Simulation summary

As measured, NaBH8O7 (P-1) has a = 6.837 Å (single crystal, single-crystal X-ray diffraction, on the paper's own axes). We ran PBE+D3(BJ) on NaBH$_8$O$_7$ (P-1, #2) and found that its a-axis lattice constant is 6.615 Å, its cell length b is 6.981 Å and its c lattice constant is 7.239 Å.

We ran r²SCAN+rVV10 on AgPt (P4/mmm) (remark: doubtful: it includes the strain energy of another functional's geometry) and found that its ΔH$_{mix}$ from the Fm-3m end members Pt and Ag is 24.35 meV atom⁻¹.

When CaZn$_2$AsP (P3m1, #156) is calculated with PBE, the volume is 20 Å3/atom.

When Ti$_3$Cr$_2$N$_5$ (C2/m, #12) is calculated with PBE, the near-Fermi-level density of states (DOS, window half-width ≈ 0.2 eV) is 0.286 states/eV per atom, the spin polarization near the Fermi level is -52.72 % and the largest single-site spin moment (m$_{max}$) is 2.299 Bohr magnetons.